Simulation summary

| compound | space group | method | remark | formation energy [eV/atom] | expt. |
|---|---|---|---|---|---|
| hexagonal PtGe | P6$_{3}$/mmc | DFT (PBEsol) | - | -0.46 | PtGe (Pnma): formation enthalpy = -91 kJ/mol, or -0.47 eV per atom (by direct synthesis calorimetry) |
| cubic Pb$_{2}$HfSnO$_{6}$ | Fm-3m | rSCAN | doubtful: it includes the strain energy of another functional's geometry | -2.23 | - |
| Mn2V3AlS8 | R-3m | hybrid DFT (HSE06) | - | -1.33 | - |
| NaCa4Ta3O12 | Im-3m | vdW-DF2 | doubtful: it includes the strain energy of another functional's geometry | -3.12 | - |
| Nb6AlGa | Pm-3 | hybrid DFT (HSE06) | - | -0.26 | - |
| tetragonal MgCu$_{2}$TiTe$_{4}$ | I-4 | DFT (r2SCAN) | - | -0.51 | - |
| tetragonal BaLaFeRuO$_{6}$ | P-42c | DFT (PBEsol) | doubtful | -2.17 | - |
| tetragonal MgNi$_{2}$Al | P4/mmm | hybrid DFT (HSE06) | - | -0.47 | - |
| BaNb4O6 | P4/mmm | hybrid DFT (HSE06) | doubtful: it includes the strain energy of another functional's geometry | -2.58 | - |
| rhombohedral La$_{2}$Co$_{2}$Si | R-3m | RPA@r²SCAN | - | -0.24 | - |
| cubic Cs$_{2}$LiCoC$_{6}$N$_{6}$ | Fm-3m | hybrid DFT (HSE06) | - | -0.22 | - |
| tetragonal CaCu$_{4}$Sb$_{2}$ | P4$_{2}$/mnm | hybrid DFT (HSE06) | doubtful: it includes the strain energy of another functional's geometry | -0.33 | - |
| BaGe2O5 | C2/m | DFT (r2SCAN) | - | -2.18 | - |
| monoclinic Cu$_{2}$Te | P2$_{1}$/c | PET-MAD-S 1.6 (machine-learned potential) | doubtful: it includes the strain energy of another functional's geometry | 0.02 | Cu2Te (phase not stated): formation enthalpy = -10 kcal/mol (298 K) |
| orthorhombic Hf$_{3}$ZrAs$_{4}$O$_{2}$ | Amm2 | MACE-MPA-0 (machine-learned potential) | - | -1.41 | - |
| tetragonal Sn$_{3}$SiO$_{8}$ | I-42m | DFT (PBEsol) | - | -1.86 | - |